Simulation summary

MnPd₂Pt₉ (P4/mmm) (on the lattice of MnCo2Pt9) was studied in hybrid DFT (HSE06), where its DOS within ~0.4 eV of EF equals 0.590 states/eV per atom, its spin polarization near EF equals -25.19 % and its maximum site-projected spin moment equals 4.319 Bohr magnetons.
Mg3SnSeTe3 (R3m) was studied in DFT (r2SCAN), where its average volume per atom equals 27 Å3/atom.
Within hybrid DFT (HSE06), CsTlAg₂Br₄ (I222) (remark: doubtful: this method may have relaxed the cell to another structure than the given one; without LO-TO splitting) is found to have a highest optical phonon frequency at Γ of 226 cm⁻¹.
MgZn4S3Se2 (I-4m2) (on the lattice of CdZn4S3Se2) was studied in DD-r²SCANH, where its theoretical direct band gap equals 3.575 eV.
GaAl2C (R-3m) was studied in vdW-DF3-opt2, where its DOS within ~0.2 eV of EF equals 0.122 states/eV per atom.
Within PBEsol+DMFT, MnAgCu₂ (R3̄m) (at 5 GPa) is found to have a theoretical energy band gap of 0.0 eV.
LuMn₂Sn₂ (I4/mmm) was studied in LAK (remark: not the ground state), where its DOS within ~0.2 eV of EF equals 0.466 states/eV per atom, its spin polarization near EF equals -57.05 % and its maximum site-projected spin moment equals 3.964 Bohr magnetons.
Fe₄PdPtB₄ (P4/m) (spins alternating (001) planes) was studied in DFT (PBEsol), where its magnetic moment per atom equals 0.0 Bohr magnetons per atom.
Within hybrid DFT (HSE06), Cu₂CdSnS₂Se₂ (Amm2) is found to have a calculated density of 5.214 g/cm^3, an average nearest-neighbour interatomic distance of 2.412 Å, a cell parameter a of 8.128 Å, a cell length b of 8.126 Å and a c lattice constant of 11.19 Å.
Co₃Ga₂SnGe (C2/c) (no spin) was studied in hybrid DFT (HSE06), where its DOS within ~0.4 eV of EF equals 0.360 states/eV per atom.
Within DFT (r2SCAN), Zn₂GeSiAs₄ (I4̄2m) is found to have an average volume per atom of 22 Å3/atom.
2H-VS2 (P63/mmc) was studied in DFT (r2SCAN) (remark: doubtful: it includes the strain energy of another functional's geometry), where its energy relative to the 1T phase equals -64.45 meV/atom.
Within r²SCAN-L, Mg₂Hg₂ZnSe₅ (Imm2) is found to have an average volume per atom of 27 Å3/atom.
Hf₃NiN (Cmcm) was studied in PBEsol+DMFT, where its theoretical energy band gap equals 0.0 eV.
InGeTe₃ (P3̄1m) (+1% biaxial strain in the (0001) plane, other dimensions held) was studied in N12-SX, where its theoretical direct band gap equals 1.270 eV.
Sc5Al3 (P4/mmm) was studied in DFT (PBEsol), where its DOS within ~0.2 eV of EF equals 0.825 states/eV per atom.
Co₂Pt₆Ni (Fmmm) was studied in PET-OMat-S (machine-learned potential), where its isotropic shear modulus μ (Hill approximation) equals 86.71 GPa, its E_Hill equals 227.8 GPa, its Poisson's ratio (Voigt–Reuss–Hill average) equals 0.313, its longitudinal wave velocity of the polycrystalline aggregate equals 4.262 km/s, its shear sound speed (polycrystalline) equals 2.222 km/s and its elastic Debye temperature θD equals 306.0 K.
Within rigid-ion Morse (force field), GeO2 (P63/mmc) is found to have an average volume per atom of 21 Å3/atom. As measured, GeO2 (P42/mnm) has a volume of 9.21 Å³/atom (diffraction).
Within DFT (PBEsol), KInC₂O₆ (R3̄) is found to have a median energy of optical excitations of 10.46 eV.
Within hybrid DFT (HSE06), Y2Si2O7 (P21/m) is found to have a theoretical energy band gap of 7.1 eV.
Within SevenNet-0 (machine-learned potential), TaPt₂Se₄STe (Cm) is found to have an average volume per atom of 25 Å3/atom.
Within MACE-MPA-0 (machine-learned potential), MgAg2GeSe4 (Ama2) is found to have a highest Gamma-point phonon wavenumber of the calculated cell of 283.0 cm⁻¹ and a total energy with respect to the I4̄2m-ordered phase of 90.00 meV/atom.
Within DFT (r2SCAN), HfZr₂Ni₄As₄ (Pm) (on the lattice of HfZr2Pd4As4) is found to have a DOS within ~0.4 eV of EF of 0.416 states/eV per atom.
Ti3Cr2C2N3 (R3m) was studied in DFT (PBEsol), where its cell parameter a equals 2.972 Å, its c lattice constant equals 35.80 Å, its calculated density equals 5.704 g/cm^3 and its average nearest-neighbour interatomic distance equals 2.062 Å.
Within PBEsol+SOC, Nb6CoRh (Pm-3) is found to have a theoretical energy band gap of 0.0 eV.
Within hybrid DFT (HSE06), In₂Ga₅P₆Sb (R3m) (+2.25% biaxial strain in the (0001) plane) is found to have an out-of-plane strain ε⊥ for the (0001) orientation of -0.948 %.
NiAu₈ (I4/mmm) (-1% uniaxial strain along [100]) was studied in BEEF-vdW, where its theoretical energy band gap equals 0.0 eV.
Sc₂CoAl (P4/mmm) was studied in DFT (LDA), where its frequency of the lowest Γ-point optical mode (negative values denote imaginary frequencies) equals 152.7 cm⁻¹.
WMn₂Zn (P4/mmm) was studied in PET-OMat-S (machine-learned potential), where its ΔEf equals 0.0 eV atom⁻¹.
Within hybrid DFT (HSE06), KAlSe2 (I4/mcm) (-1.2% biaxial strain in the (001) plane) is found to have an average volume per atom of 26 Å3/atom.
Within PET-OMAD-S (machine-learned potential), SrCuPb (P63/mmc) (remark: doubtful: it relaxed to a cell whose proportions differ from the given one's by over 8%) is found to have an average volume per atom of 27 Å3/atom.
MgTiTe₂ (P6₃/mmc) was studied in AM05 (remark: doubtful: the gap is so narrow that the bands may be crossed or inverted), where its theoretical energy band gap equals 0.1 eV.